DFT results

BNi<sub>6</sub>Sn<sub>2</sub> [Fm-3m] by PET-OMat-S (machine-learned potential) -> lowest optical phonon at the zone centre (negative if imaginary) 91.66 cm⁻¹
FLiO<sub>4</sub>SZn [C2/c] by SevenNet-l3i5 (machine-learned potential) -> energy of formation -1.8 eV per atom
Ag<sub>2</sub>S<sub>2</sub>Se<sub>2</sub>SiZn [C2] by DFT (PBEsol) -> transverse speed of sound in a polycrystal 1.986 km/s, elastic Debye temperature 238.7 K
AlCdSbSe [R3m], -3% equibiaxial strain in (0001), other strain components zero by GW (G0W0@HSE06) -> calculated band gap 1.6 eV
CTaZr [R3m] by DFT (r2SCAN) -> density of states within about 0.2 eV of the Fermi level 0.602 states/eV per atom, mean Fermi velocity 4.295 10⁵ m/s, Drude plasma energy (mean over directions) 4.734 eV, Drude plasma energy (in the basal plane) 4.403 eV, Drude plasma energy (along c) 5.335 eV, resistivity times mean free path, ρλ (mean over directions) 10.70 10⁻¹⁶ Ω m²
Td-tungsten diselenide [Pmn2<sub>1</sub>] by optB88-vdW -> calculated band gap 0.0 eV [measured: WSe2 (P63/mmc): band gap = 1.25 eV (an indirect gap, at an unstated temperature)]
S<sub>3</sub>Se<sub>5</sub> [P1], P = 4 GPa by HSE06+D3 -> calculated band gap 1.9 eV
Ba<sub>2</sub>Br<sub>6</sub>KNa [R3], +1.5% equibiaxial strain in (0001), other strain components zero by evGW@r²SCAN -> calculated band gap 7.6 eV
gallium arsenate (GaAsO<sub>4</sub>) [Cmmm] by AFQMC -> cohesive energy 4.503 eV/atom
GaAl3N4 [C2/m], -2% biaxial strain in the (001) plane by PET-OMat-S (machine-learned potential) -> mean lattice thermal conductivity at 300 K 22.27 W/(m K), mean lattice thermal conductivity at 300 K with a single isotope of each element 22.42 W/(m K)
HfO2 [P-3m1] by rev-vdW-DF2 -> volume 14 Å³ per atom [measured: HfO2 (P21/c): volume = 11.53 Å³/atom (diffraction)]
cubic zinc telluride, +4.5% shear, axes [001] and [110] by r²SCAN+D3(BJ)-ATM (remark: without LO-TO splitting) -> top optical phonon 184 cm⁻¹ [measured: unstrained ZnTe (zinc blende, F-43m): highest zone-centre phonon = 177 cm⁻¹ (single crystal, 300 K, off-resonance Raman)]
Al<sub>7</sub>Cu [Fm-3m] by DFT (r2SCAN) -> density 3.431 g/cm³, mean distance to the nearest neighbour 2.785 Å, lattice constant a 7.876 Å, mean distance from the Cu site to its 12 nearest neighbours 2.785 Å
double perovskite Ba<sub>2</sub>O<sub>6</sub>ScTa [Fm-3m] by WC -> calculated smallest direct gap 3.006 eV [measured: band gap = 4.66 eV (powder, diffuse reflectance)]
CuIrNbW [Pmm2] by PET-OMat-S (machine-learned potential) -> bulk modulus 234 GPa
C<sub>4</sub>Mo<sub>3</sub>Nb<sub>5</sub> [Cm] by optB86b-vdW -> density of states within about 0.4 eV of the Fermi level 0.444 states/eV per atom
In3P2As [C222] by PET-OMAD-S (machine-learned potential) (remark: without LO-TO splitting) -> top optical phonon 321 cm⁻¹
MoRu<sub>2</sub>Ta<sub>4</sub>W [Amm2] by AM05 -> density of states within about 0.2 eV of the Fermi level 0.337 states/eV per atom
Mg5CdPt4Au2 [I4/mmm], at 5 GPa by DFT (r2SCAN) (remark: without LO-TO splitting) -> top optical phonon 334 cm⁻¹
Zr2TaRu6Zn3 [Cmmm] by DFT (r2SCAN) (remark: without LO-TO splitting) -> top optical phonon 240 cm⁻¹
Cs<sub>4</sub>LiNa<sub>3</sub>Se<sub>4</sub> [I-42m] by DFT (r2SCAN) -> hole mass (harmonic mean over directions) 1.149 m_e, highest zone-centre vibration of the computed cell 257.2 cm⁻¹, energy of mixing from CsNaSe and CsLiSe in the P4/nmm structure 8.960 meV/atom
Pt4Mg3In5 [P-43m] by DFT (PBEsol) -> highest zone-centre vibration of the computed cell 236.9 cm⁻¹
CsInMo<sub>2</sub>O<sub>8</sub> [P-3m1] by DFT (PBEsol) -> energy of formation -2.0 eV per atom
Al<sub>3</sub>GaTi<sub>2</sub> [R-3m] by hybrid DFT (HSE06) -> energy of formation -0.4 eV per atom